Formula & Symmetry & System & expt. & Functional & Remark & Result \\
\hline
Au2Pd2In & C2/m & - & - & SevenNet-l3i5 (machine-learned potential) & - & lowest q = 0 optical phonon frequency ν$_{opt}$ (minus sign if imaginary) 68.85 1/cm \\
RuRhAl2 & P4/mmm & - & - & PET-OMAD-S (machine-learned potential) & - & E$_f$ -0.90 eV per atom \\
CuSnP & P$\bar{6}$2m, hexagonal & - & - & GGA-PBEsol & - & E$_f$ 0.12 eV per atom \\
TlHF$_2$ & R$\bar{3}$m, rhombohedral & - & - & PET-MAD-S 1.6 (machine-learned potential) & - & G$_H$ 2.93 GPa; isotropic Young's modulus in the Voigt–Reuss–Hill (VRH) scheme 8.43 GPa; second-order elastic constant C$_{11}$ 30.09 GPa; second-order elastic constant C$_{12}$ 19.92 GPa; second-order elastic constant C$_{13}$ 20.64 GPa; second-order elastic constant C$_{33}$ 31.10 GPa \\
wurtzite SiGe & P6$_3$mc, hexagonal & under 2 GPa pressure & Si0.5Ge0.5 (diamond-type random alloy, Fd-3m): highest zone-centre phonon = 490 cm⁻¹ (film, 300 K, Raman scattering) & AM05 & without LO-TO splitting & highest phonon wavenumber at q = 0 (without LO–TO splitting) 420 1/cm \\
Ga$_3$Rh$_2$Ba & P6/mmm, hexagonal & - & - & SevenNet-0 (machine-learned potential) & - & E$_f$ -0.63 eV per atom \\
Mg2Cd3S4Se & R3m & -0.75% biaxial strain in the (10-10) plane & - & DSH & - & calculated bandgap energy 2.74 eV \\
AlBP2 & P3m1 & +2% uniaxial strain along [11-20] & - & PBEsol on HSE06 bands+SOC & - & direction-averaged μ$_e$ at room temperature 840.9 cm²/(V s); μ$_e$ along the stress axis at room temperature 1113 cm²/(V s); isotropically averaged hole mobility (T = 300 K) 425.1 cm²/(V s); 300 K mobility of holes in the loading direction 258.0 cm²/(V s); μ$_p$ (⊥ stress, avg., 300 K) 508.7 cm²/(V s) \\
Ti$_2$ScN$_3$ & P$\bar{3}$m1, trigonal & at the lattice parameters of ScHf$_2$N$_3$ & - & r2SCAN+SOC & - & N(E) within ~0.2 eV of E$_F$ 0.374 states/eV per atom \\
Cd$_3$HgSe$_4$ & P$\bar{4}$3m, cubic & at the lattice parameters of HgZn$_3$Se$_4$ & - & HSE & - & calculated direct band gap 1.376 eV \\
Zr4Te4SSe3 & Cm & - & - & rVV10 & - & E$_f$ -1.11 eV per atom \\
Zr6ScGa2P3 & C2/m & - & - & r²SCAN & - & average distance from the P site to its 6 nearest neighbors 2.562 Å \\
TaHfTiSe$_6$ & P3m1, trigonal & - & - & r²SCAN & - & N(E) within ~0.2 eV of E$_F$ 0.345 states/eV per atom \\
AlGa$_2$Tl$_2$Sb$_5$ & R3m, rhombohedral & - & - & PET-OMAD-S (machine-learned potential) & - & V/N 31.8 A^3/atom \\
MgS (magnesium sulfide) & R3m, rhombohedral & - & MgS (rock salt, Fm-3m): static permittivity = 11 & GGA-PBEsol & - & ε(0) 6.7 \\
KRbLaBiSe4 & P2/m & - & - & HSE & - & calculated bandgap energy 2.39 eV \\